formula	symmetry	case	measured	theory	theoretical electronic band gap [eV]
lithium vanadium telluride (Li₂VTe₂)	P4̄m2	lattice fixed to that of Li₂VSe₂	-	PBEsol	0.00
CsTaS3	P63mc	-	-	r2SCAN+rVV10	0.67
Al₃PAs₂	P6₃mc	lattice fixed to that of Ga₃PAs₂	-	revPBE	1.68
ZrSn₂SiO₈	Cmm2	-	-	LDA	1.76
Pd2Ni2PtSi3	Pm	-	-	r²SCAN	0.00
niobium phosphide (NbP)	I4₁md	+1.5% uniaxial deformation along [001]	unstrained NbP (non-centrosymmetric tetragonal, I41md): band gap 0 eV (metallic, no gap)	r²SCAN	0.00
LiI	Fm-3m	-	band gap 5.9 eV	GW (G₀W₀@PBE)	5.96
SnGeSiN₄	Cm	ε_biax = +1% in the (001) plane	-	PBE0@PBE	2.93
CuPt-ordered InAlP2	R3m	+1.5% uniaxial strain along [11-20]	In0.5Al0.5P (zincblende random alloy, F-43m): smallest direct gap 2.6 eV (film, low-temperature optical absorption)	HSE06@PBE	2.02
manganese bromide (MnBr₂)	C2/m	ε_biax = -0.8% in the (001) plane	MnBr2 (P-3m1): band gap 5.1 eV (film, 2 layers, 1.7 K, scanning tunnelling spectroscopy)	MS2	2.52
Ni₂GeSi	Pmc2₁	ε_biax = -1.2% in the (001) plane	-	PBEsol	0.00
lead mercury sulfide (Pb₅HgS₆)	P6̄m2	-	-	GLLB-SC	0.65
tetragonal Sr₂MgWO₆	-	ε_biax = -2% in the (001) plane	unstrained Sr2MgWO6 (I4/m): optical gap 3.6 eV (onset of absorption, approximate)	PBE0	5.22
Sn₂GeSiO₈	P2/m	-	-	r²SCAN	2.34
niobium chloride (Nb₃Cl₈)	-	isolated sheet	-	LDA	0.00
6H-SiC	P6₃mc	-	band gap 3.0 eV (6H, UV-Vis-NIR transmission)	LDA	1.97
HfSiO₄	Cmmm	-	HfSiO4 (amorphous): band gap 6.0 eV	GW (G₀W₀@PBE)	3.76
yttrium lutetium oxide (YLuO₃)	R32	ε_biax = +2% in the (112̄0) plane	-	SCAN	4.74
indium gallium aluminum phosphide (In₄GaAlP₆)	Pm	-	-	HSE06@PBE	1.54
InBP₂	P3m1	-	-	revPBE	0.00
CoNiSi4	P4/nmm	-	-	PBE	0.00
Cd₄SSeTe₂	P3m1	-1% uniaxial deformation along [0001]	-	revPBE	0.36
SnSi4C5	P3m1	-	-	GLLB-SC	1.66
In₃GaSe₃S	P3m1	-	-	HSE06@PBE	1.03
Ta4WTiC6	C2/m	+1.2% biaxial strain in the (100) plane	-	revTPSS	0.00
scandium indium gallium oxide (Sc₂InGaO₆)	P3̄m1	uniaxial ε_[112̄0] = +3%, ε_⊥ = 0	-	PBE	1.76
Al₄Se₃S	P3m1	-	-	r2SCAN+D4	1.63
gallium yttrium nitride (GaY₂N₃)	P3m1	-	-	WC	0.98
orthorhombic BaI₂	-	-	-	r²SCAN	3.85
YAlN2	P3m1	-	-	PBE	1.99
Hf₂CN	R3̄m	+0.75% uniaxial deformation along [0001]	-	PBEsol	0.00
cesium rubidium chloride (CsRbCl₂)	P4/mmm	-	-	HSE06	6.13